1. TlInF6 (R-3): LDA calculated smallest direct gap 2.570 eV
2. RhZnH6 (R-3): GGA-PBEsol formation energy 0.22 eV/atom
3. Al5GaAs4Sb2 (P3m1), [0001], [1-100] shear strain component = +3.6%: r²SCAN energy relative to the unstrained cell 3.176 meV/atom, shear stress 1.128 GPa
4. BiTi2Hf2Sb (I4mm): GGA-PBEsol formation energy -0.39 eV/atom
5. Hg5SnSe5Te (Pmm2): HSE calculated band gap 0.00 eV
6. In2Ba3O6 (I4/mmm): r²SCAN calculated band gap 1.35 eV [experimental value: band gap = 2.8 eV (tetragonal, powder)]
7. TiNb2GeC4 (P3m1): GGA-PBEsol volume 13.1 Å³/atom
8. AuLiKAs (R3m): GGA-PBEsol formation energy -0.48 eV/atom
9. CoRh5 (P2/m), up-up-down magnetic order: r²SCAN calculated band gap 0.00 eV
10. Ag2Ni4Mg5Li7 (Cm), +1% biaxial strain parallel to (001): SOGGA11 calculated band gap 0.00 eV
11. NbHfSe4 (P-3m1): HSE03 density of states within about 0.4 eV of the Fermi level 0.318 states/eV per atom
12. Ni4Pt (I4/m), +0.8% biaxial strain parallel to (001): MACE-MPA-0 (machine-learned potential) energy relative to the unstrained cell 1.103 meV/atom, mean in-plane stress, positive in tension 1.800 GPa